First-principles data

[r2SCAN+rVV10] YAg2 (space group I4/mmm): E_form = -0.31 eV/atom [measured: formation enthalpy -79.8 kJ/mol (high-temperature direct synthesis calorimetry)]